Q: What does DFT (PBEsol) give for Al1 B2 In1 N4 (space group P3m1)?
A: The hole mass (harmonic mean over directions) is 0.609 m_e, the shear modulus (Hill average) is 82.52 GPa, the Young's modulus (Hill average) is 220.0 GPa, the elastic constant C11 is 295.4 GPa and the elastic constant C12 is 182.2 GPa.

Task: estimate the vdW-DF result for cinnabar (HgS) (space group P3221) (+1.5% shear strain between [1-100] and [11-20]).
Answer: hole mass (harmonic mean over directions) 1.166 m_e, energy relative to the unstrained cell 0.299 meV/atom and shear stress 0.257 GPa

Q: What does PBEsol+D3 give for Al1 Ge1 Te3 (space group P-31m) (remark: doubtful)?
A: The hole mass (harmonic mean over directions) is 0.546 m_e.

Task: estimate the DFT (PBEsol) result for Pd1 Rb2 S2 (space group Cmc2_1) (remark: doubtful).
Answer: hole mass (harmonic mean over directions) 1.728 m_e

Q: What does HSE06+D3 give for C6H7FO3 (space group P1) (remark: doubtful)?
A: The hole mass (harmonic mean over directions) is 8.235 m_e.

Task: estimate the rev-vdW-DF2 result for Se5 Te3 W4 (space group P3m1) (-1% biaxial strain parallel to (0001)) (remark: doubtful: the gap is so narrow that the bands may be inverted).
Answer: hole mass (harmonic mean over directions) 1.669 m_e

Q: What does DFT (r2SCAN) give for C7H11NO5 (space group P-1) (+2% uniaxial strain along [010], other dimensions held) (remark: doubtful)?
A: The hole mass (harmonic mean over directions) is 6.820 m_e.

Q: What does DFT-LDA give for Al1 Ga7 Se5 Te3 (space group P3m1)?
A: The hole mass (harmonic mean over directions) is 0.170 m_e.

Q: What does hybrid DFT (HSE06) give for delafossite CuAlO2 (space group R-3m) ([0001] axis strained by +2%, remaining dimensions unchanged) (remark: doubtful: two programs disagree under PBEsol)?
A: The hole mass (harmonic mean over directions) is 2.796 m_e.
As measured, unstrained CuAlO2 (delafossite 3R, R-3m) has a hole mass of 0.6 m_e (single crystal, in the basal plane, 300 K, ARPES).

Q: What does DFT (r2SCAN) give for Bi1 O6 Sr2 Ta1 (space group Amm2) (remark: doubtful)?
A: The hole mass (harmonic mean over directions) is 1.735 m_e.

Q: What does HSE06+D3 give for As1 B1 Br1 H5 (space group Cmc2_1) (remark: doubtful)?
A: The hole mass (harmonic mean over directions) is 2.696 m_e.

Task: estimate the rVV10 result for C4H12F4O2Se2Sn2 (space group P-1) (-1.2% axial strain in the [100] direction).
Answer: hole mass (harmonic mean over directions) 2.663 m_e, energy relative to the unstrained cell 0.057 meV/atom and uniaxial stress, positive in tension -0.133 GPa